Calculated properties

PBEsol run on AlCuNbRu in Pmmm, biaxial ε_∥ = +1.6%, (001) plane (remark: doubtful) finished: mean in-plane stress, positive in tension = 6.355 GPa
r²SCAN+D3(BJ)-ATM run on VO2 in P21/c finished: net moment = 0.33 μB per atom
PBE run on GaN2Sc in R-3m finished: computed smallest direct gap = 2.920 eV
PBEsol run on MgCu2-type Al2Ca, at 1 gigapascals (remark: without LO-TO splitting) finished: top optical phonon = 371 cm⁻¹
SevenNet-0 (machine-learned potential) run on S2SeSn4Te in Pmmm finished: energy of formation = -0.34 eV per atom
PBE run on InLaPt in P-62m finished: density = 10.20 g/cm³, mean distance to the nearest neighbour = 2.974 Å, lattice constant a = 7.761 Å, lattice constant c = 4.201 Å, mean distance from the Pt site to its 9 nearest neighbours = 3.048 Å [measured: a = 7.699, c = 4.133 Å (hexagonal ZrNiAl-type, 300 K, powder XRD)]
revPBE run on Cr2N7Ti5 in C2/m, C2/m-type order, 48% pairs of dissimilar atoms finished: net moment = 0.19 μB per atom
PBE run on Co3Cu2 in P3m1 finished: computed band gap = 0.00 eV
PBE run on α-Tl, biaxial ε_∥ = -0.5%, (0001) plane finished: lattice constant a = 3.599 Å, longest distance from Tl to its first shell of neighbours = 3.599 Å [measured: unstrained Tl (hcp, P63/mmc): a = 3.46, c = 5.52 Å (298 K)]
PBEsol run on rock-salt InSb in Fm-3m finished: density = 7.138 g/cm³, mean distance to the nearest neighbour = 3.019 Å, lattice constant a = 6.038 Å, mean distance from the Sb site to its 6 nearest neighbours = 3.019 Å [measured: InSb (F-43m): density = 5.77 g/cm³ (300 K)]
LDA run on Ag3Ni3Sn2 in P-4m2 finished: energy of formation = -0.03 eV per atom
PBEsol run on CuGa2InO4 in P-6m2 finished: lattice constant a = 2.985 Å, lattice constant c = 12.25 Å, density = 6.705 g/cm³, mean distance to the nearest neighbour = 1.973 Å, shortest distance from O to its first shell of neighbours = 1.843 Å, longest distance from O to its first shell of neighbours = 2.256 Å
LDA run on As2FeAlS6 in R3m finished: density of states within about 0.2 eV of the Fermi level = 0.492 states/eV per atom, spin polarisation near the Fermi level = -48.80 %, largest spin moment on one atom = 1.837 μB
PBEsol run on AlCuN2Rb in P-4m2, biaxial ε_∥ = +1%, (001) plane finished: lattice constant a = 3.678 Å, lattice constant c = 6.196 Å, density = 4.042 g/cm³, mean distance to the nearest neighbour = 2.179 Å, shortest distance from Cu to its first shell of neighbours = 1.968 Å, longest distance from Cu to its first shell of neighbours = 1.968 Å
LDA run on MoTe2, nanosheet, +4.8% uniaxial strain along the shortest lattice vector (remark: without LO-TO splitting) finished: top optical phonon = 296 cm⁻¹
PBEsol run on CdO2Zn in P3m1 finished: volume = 13.8 Å³ per atom